Sr7Ag24CuF48 [Cmm2] | r2SCAN | formation energy: -1.99 eV/atom
rutile platinic oxide [No. 136] | r2SCAN | formation energy: -0.59 eV/atom [experiment: PtO2 (phase not stated): formation enthalpy = -134 kJ/mol (298 K)]
orthorhombic YSi (yttrium monosilicide) [No. 62] | r2SCAN | formation energy: -0.90 eV/atom [experiment: YSi (Cmcm): formation enthalpy = -135 kJ/mol (298 K)]
tetragonal Pt$_{14}$AlGe [No. 123] | r2SCAN | formation energy: -0.24 eV/atom
orthorhombic CsSc$_8$Te$_{10}$ [No. 25] | r2SCAN | formation energy: -1.41 eV/atom
Th3Pd20Ge6 [Fm-3m] | PBEsol | formation energy: -0.70 eV/atom
CsCl-type ruthenium monoaluminide | PBEsol | formation energy: -0.63 eV/atom [experiment: formation enthalpy = -124 kJ/mol (give or take 0.017, by direct synthesis calorimetry)]
rhombohedral Y$_3$AgSiSe$_7$ [No. 146] | r2SCAN+rVV10 | formation energy: -1.41 eV/atom
orthorhombic MnScTiO$_4$ [No. 74] | r2SCAN | formation energy: -3.04 eV/atom
triclinic CuMg$_8$Mn$_7$O$_{24}$ [No. 2] | r2SCAN+U | formation energy: -2.27 eV/atom
monoclinic MgSnS$_2$ [No. 11] | HSE06+D3 | formation energy: -1.04 eV/atom
Dy2CF2 [R-3m] | r2SCAN+rVV10 | formation energy: -2.68 eV/atom
monoclinic AlGaSi2C2N2 [No. 6] | r2SCAN | formation energy: -0.66 eV/atom
tetragonal Cs$_2$SrF$_4$ [No. 139] | revTPSS | formation energy: -3.16 eV/atom
monoclinic LiPa$_2$TaO$_8$ [No. 3] | r2SCAN | formation energy: -3.45 eV/atom
Al8C3N4 [R-3m] | r2SCAN | formation energy: -0.86 eV/atom
rhombohedral HfNb$_3$O$_6$ [No. 148] | PBEsol | formation energy: -2.72 eV/atom
tetragonal LiBa$_3$TeF$_5$ [No. 129] | r2SCAN | formation energy: -3.54 eV/atom
rhombohedral MoTeO$_6$ [No. 148] | r2SCANh | formation energy: -1.41 eV/atom
AgGePH3I3 [Cc] | HSE06 | formation energy: -0.25 eV/atom
Al2(TeO3)3 [P63/m] | r2SCAN+rVV10 | formation energy: -1.90 eV/atom
trigonal Mg$_6$Pd$_5$HfBr$_{36}$ [No. 150] | r2SCAN | formation energy: -0.98 eV/atom
tetragonal Lu$_2$Al$_2$S$_2$F$_7$ [No. 139] | r2SCAN | formation energy: -3.42 eV/atom
Ag2BeSiSe2S2 [Pc] | r2SCAN+rVV10 | formation energy: -0.56 eV/atom
orthorhombic ZnBeSe$_2$ [No. 26] | r2SCAN+rVV10 | formation energy: -0.86 eV/atom
orthorhombic Ti$_3$WN$_5$ [No. 65] | r2SCAN | formation energy: -1.36 eV/atom
trigonal La$_2$SiF$_2$ [No. 164] | r2SCAN+rVV10 | formation energy: -2.71 eV/atom
monoclinic Ba$_2$Ca$_3$O(O$_2$)$_4$ [No. 5] | r2SCAN | formation energy: -2.22 eV/atom
tetragonal Be4AgCu3 [No. 123] | r2SCAN | formation energy: -0.03 eV/atom
tetragonal PbF$_3$ [No. 132] | HSE06+D3 | formation energy: -2.14 eV/atom
rhombohedral Zr$_6$Pb$_4$C$_3$ [No. 166] | r2SCAN | formation energy: -0.70 eV/atom
orthorhombic Sc$_6$WN$_8$ [No. 42] | r2SCAN | formation energy: -1.79 eV/atom